Q: What does r²SCANh give for Mg₁₆Zn₁₆SeS₃₁ [Imm2]?
A: The total magnetic moment per atom is 0.0 μB/atom.

Q: What does r²SCAN+rVV10 give for CdBiSb [C2/m]?
A: The volumetric mass density is 8.17 g cm⁻³, the energy above the lowest-energy combination of other phases is 152 meV atom⁻¹, the cohesive energy per atom is 2.13 eV atom⁻¹ and the electronic density of states at the Fermi level N(E_F) is 0.26 per eV per atom.

Q: What does r²SCAN give for pectolite (NaCa₂Si₃O₈(OH))?
A: The bulk modulus B is 93 GPa.

Task: estimate the r²SCAN result for Ca₅TiSn₄(BO₃)₁₀ [P1̄].
Answer: total magnetic moment per atom 0.0 μB/atom

Q: What does r²SCAN give for delta′-dititanium nitride (remark: −2.32 eV on another face)?
A: The adsorption energy E_ads of F at the r2SCAN level is -2.729 eV.

Task: estimate the r²SCAN+rVV10 result for Y₂OBr₂ [P3̄m1].
Answer: total magnetic moment per atom 0.0 μB/atom

Task: estimate the an estimate of Ce³⁺'s light (r²SCAN+U ΔSCF and a learned potential's force constants) result for Cs₃Sr₂Br₇ [I4/mmm] (remark: in a strongly distorted host).
Answer: estimated Stokes shift of the Ce³⁺ emission 0.16 eV and estimated PL linewidth of each Ce(III) doublet component at room temperature 155 meV

Q: What does r²SCAN give for C40 niobium disilicide [P6₂22] (face: (0 0 1), rich: Si)?
A: The γ_(001) (most stable termination, Si-rich limit) is 2.04 J m-2.

Task: estimate the r²SCAN+rVV10 result for a (110)-oriented CaLaAlO₄ surface [I4mm] (atoms: as cut).
Answer: semi-local DFT ionization potential (IP) 7.28 eV and electron affinity E_ea calculated with a semilocal XC functional 3.88 eV

Task: estimate the r²SCAN+rVV10 result for La2PtGe [P21/m].
Answer: shear modulus 28 GPa and elastic modulus 74 GPa

Q: What does r²SCAN+rVV10 give for NaClO₄·2H₂O [P1̄]?
A: The heat of formation is -0.9 eV atom⁻¹.

Q: What does r²SCAN give for LuWN₃ [C2/c]?
A: The heat of formation is -1.2 eV atom⁻¹.

Task: estimate the r²SCAN result for Fe7Ga [P4/mmm].
Answer: cell volume per atom 12 Å³ per atom

Task: estimate the r²SCAN result for the (112) surface of Zr4CuAl [I422].
Answer: E_surf 1.8 J m-2

Task: estimate the r²SCAN result for the (0001) surface of Mg2HfTa3N6 [P63/mcm].
Answer: E_surf 3.1 J m-2

Q: What does r²SCAN give for a (110)-oriented TiV₂N surface [P4/nmm] (remark: on (110), with the saddle 0.43 eV below the gas)?
A: The ΔE‡_diss from NH₃(g) (r²SCAN) is 0.00 eV.

Q: What does r²SCAN+rVV10 give for La2ZnBi4 [P-4m2]?
A: The bulk modulus B is 57 GPa.

Q: What does r²SCAN give for CaMn₄Al₈ [I4/mmm]?
A: The √⟨v_F²⟩ is 1.97 10⁵ m/s.

Q: What does r²SCAN give for LiHf₃As₄ [Pm3̄m]?
A: The shear modulus is 70 GPa and the elastic modulus is 174 GPa.

Q: What does r²SCAN+rVV10 give for In₃Se₄ [R3̄m]?
A: The volumetric mass density is 5.46 g cm⁻³, the energy above the lowest-energy combination of other phases is 80 meV atom⁻¹, the cohesive energy per atom is 3.27 eV atom⁻¹ and the electronic density of states at the Fermi level N(E_F) is 0.43 per eV per atom.

Q: What does RPBE give for a (101̄4)-oriented NdZnGe surface [P6₃/mmc]?
A: The E_ads(O) from RPBE is -1.89 eV, the RPBE adsorption energy of CO is -0.87 eV and the ΔE_O* − ΔE_CO* from RPBE is -1.02 eV.

Task: estimate the MS2 result for Zr₇Pt₁₀ [Cmce].
Answer: heat of formation -1.1 eV atom⁻¹

Task: estimate the HSE06+D3 result for Pb₃Bi₂Se₆ [R3̄m].
Answer: heat of formation -0.5 eV atom⁻¹

Q: What does PET-MAD, on structures that it relaxed and DFT didn't give for a (210)-oriented FeNiSi surface [Pnma] (remark: on (210), O next to Fe and Si, H to Fe and Ni)?
A: The machine-learned force field (MLFF) energy of side-by-side H₂O dissociation products at MLFF-optimized geometries is -1.34 eV.